Computed values

Task: estimate the DFT (PBE) result for CsBiZr2O6 [P4/mmm].
Answer: atomic volume 14.8 Å3/atom

Task: estimate the rev-vdW-DF2 result for NbWTe4 [P-6m2] (-2% uniaxial strain along [11-20]).
Answer: atomic volume 25.8 Å3/atom

Task: estimate the DFT (PBEsol) result for CoNiCu [C2] (-1.5% biaxial strain in the (010) plane).
Answer: atomic volume 10.5 Å3/atom

When GaN (P63mc) is measured, the volume is 11.52 Å³/atom (diffraction).
Q: What does CHGNet 0.3.0 (machine-learned potential) give for gallium nitride [R-3m]?
A: The atomic volume is 12.9 Å3/atom.